When Fe2P-type BaCl$_{2}$ (-1% axial strain in the [11$\bar{2}$0] direction) is calculated with LDA, the m$_{e}$* is 0.56 m₀.
We ran PBE+U on MgNiB$_{3}$O$_{7}$ (Cmme, orthorhombic) and found that its magnetic moment per atom is 0.1 Bohr magnetons per atom.
We ran LDA on Ti$_{2}$NbN$_{3}$ (Pmmm, orthorhombic) ([001]–[010] shear strain: +2.25%) and found that its theoretical bandgap energy is 0.0 eV.
We ran LAK on SrBi$_{2}$TiO$_{6}$ (R32, rhombohedral) and found that its theoretical smallest direct gap is 0.995 eV.
We ran MACE-MPA-0 (machine-learned potential) on Mg$_{5}$S$_{4}$Se (R3m, rhombohedral) and found that its G$_{Hill}$ is 18.53 GPa, its Young's modulus (Voigt–Reuss–Hill average) is 49.91 GPa, its C11 is 85.24 GPa, its C12 is 41.75 GPa, its C13 is 36.23 GPa and its C33 is 90.66 GPa.
When AlAg (P4/nmm, tetragonal) is calculated with PBE, the theoretical bandgap energy is 0.0 eV.
We ran rev-vdW-DF2 on Bi$_{2}$SbGaTe$_{6}$ (Cm, monoclinic) (under biaxial strain of +1.5% in the (100) plane, other dimensions fixed) and found that its mean nearest-neighbor separation is 2.974 angstrom, its d$_{min}$(Bi–first shell) is 3.112 angstrom and its longest Bi bond length in the first coordination shell is 3.310 angstrom.
When Sc$_{5}$AlN$_{6}$ (P31m, trigonal) is calculated with vdW-DF-cx, the theoretical bandgap energy is 0.7 eV.
We ran LDA on Ru$_{2}$PtNi (P4/mmm, tetragonal) (using the Fe$_{2}$PtNi cell parameters) and found that its magnetic moment per atom is 0.0 Bohr magnetons per atom.
We ran PET-MAD-S 1.6 (machine-learned potential) on alpha-WP$_{2}$ (+2.4% axial strain in the [001] direction) and found that its atomic volume is 15 A^3/atom. As measured, unstrained WP2 (C2/m) has a volume of 14.60 Å³/atom (diffraction).
When TaIrO$_{4}$ (Pmmm, orthorhombic) is calculated with PBEsol, the average DOS within approximately ±0.4 eV of the Fermi level is 0.372 states/eV per atom.
We ran PBEsol on Li$_{2}$HgSiTe$_{4}$ (I$\bar{4}$2m, tetragonal) and found that its E$_{f}$ is -0.4 eV atom⁻¹.